First-principles data

Cs2Rb2OAt2 in I4/mmm was studied in PBEsol, where its ΔH_f equals -1.3 eV per atom.

Within r2SCAN, scandium vanadate (ScVO4) in Cmcm, #63 is found to have a calculated minimum direct energy gap of 3.457 eV. Experiment gives ScVO4 (I41/amd) an optical gap of 3.49 eV (77 K, lowest band of the luminescence excitation spectrum).

Sc2AgGa3 in Pmm2, #25 (under an applied pressure of 4 GPa) was studied in HSE06, where its N(E) within ~0.2 eV of E_F equals 0.423 states/eV per atom.

Within PBE0, Ca2LaTaO6 in R-3 (+1.6% biaxial strain in the (0001) plane, other dimensions held) is found to have a calculated E_g of 5.9 eV.

CsLaTeSe in R3m, #160 was studied in PET-MAD-S 1.6 (machine-learned potential), where its V/N equals 40 Å³/atom.

Within HSE06, CsCu2BiCl6 in R-3 is found to have a calculated minimum direct energy gap of 3.541 eV.

ScMnFe4 in F-43m, #216 was studied in HSE06, where its ΔH_f equals 0.0 eV per atom.

rock-salt lead(II) selenide was studied in SCAN, where its V/N equals 29 Å³/atom. In the lab, PbSe (Fm-3m) shows a volume of 28.45 Å³/atom (120 K, diffraction).

Within AM05+SOC, NaZr2BiTe2 in R-3m, #166 (under an applied pressure of 4.5 GPa) is found to have a N(E) within ~0.2 eV of E_F of 0.435 states/eV per atom.

Within MS-B86bl, chalcopyrite Ga0.5Al0.5N (under biaxial strain of +2.4% in the (100) plane, other dimensions fixed) is found to have a calculated E_g of 2.6 eV.

Within PBEsol, NaAgLiRhH6 in F-43m is found to have a V/N of 9 Å³/atom.

Cs2PdSe2 in Immm, #71 was studied in PET-OMAD-S (machine-learned potential), where its V/N equals 31 Å³/atom.

TiW6Ga in Amm2, #38 was studied in PBEsol, where its ΔH_f equals 0.0 eV per atom.

Within r2SCAN, YRh3P in I4mm (remark: without LO-TO splitting) is found to have a highest Γ-point phonon frequency of 464 cm⁻¹.

LaSc2Ga2 in I4/mmm, #139 was studied in HSE06, where its N(E) within ~0.2 eV of E_F equals 0.499 states/eV per atom, its G_H equals 40.33 GPa, its polycrystalline Young's modulus (Hill) equals 100.6 GPa, its elastic stiffness coefficient c11 equals 89.45 GPa, its elastic stiffness coefficient c12 equals 58.62 GPa and its elastic stiffness coefficient c13 equals 40.27 GPa.

Within PBEsol, NbPt2 in Immm, #71 is found to have a V/N of 16 Å³/atom. In experiments on it, the volume is 15.60 Å³/atom (diffraction).

Within rMS-RPBEl, CoAuSn2 in P-3m1 (remark: doubtful: it includes the strain energy of another functional's geometry) is found to have a ΔH_f of -0.2 eV per atom.

monoclinic gallium(III) oxide (under an applied pressure of 5 GPa) was studied in r2SCAN, where its direction-averaged lattice contribution to the thermal conductivity at 300 K equals 21.48 W/(m·K) and its orientation-averaged phonon thermal conductivity at 300 K for isotopically pure material equals 21.74 W/(m·K). In experiments on Ga2O3 (β, C2/m) at ambient pressure, the thermal conductivity is 0.2 W/(cm K), or 20 W/(m K).

Within PBEsol, ordered Mo0.5W0.5V4 in P-1, #2 is found to have a bulk modulus K of 215 GPa.

Within SevenNet-l3i5 (machine-learned potential), ordered InSb0.75P0.25 in Cm, #8 (uniaxially strained by +2% along [001]) is found to have a frequency of the lowest Γ-point optical mode (negative values denote imaginary frequencies) of 33.00 cm⁻¹.

Within r2SCAN, Rb2CaMgBi2 in P-4m2 is found to have a hole conductivity effective mass (directional harmonic mean) of 0.750 m_0.

FeRh2Sn in I4/mmm was studied in PBEsol+SOC (remark: not the ground state), where its magnetic moment equals 0.0 μ_B/atom. In the lab, it shows a saturation moment per atom of 0.925 μB.

niobium monoxide (NbO) in Pm-3m, #221 was studied in PET-OMAD-S (machine-learned potential), where its V/N equals 12 Å³/atom. Experiment gives it a volume of 12.44 Å³/atom (diffraction).

Within PET-OMat-S (machine-learned potential), chalcopyrite-type CuPN2 (uniaxially strained by +2.4% along [001]) is found to have a V/N of 10 Å³/atom.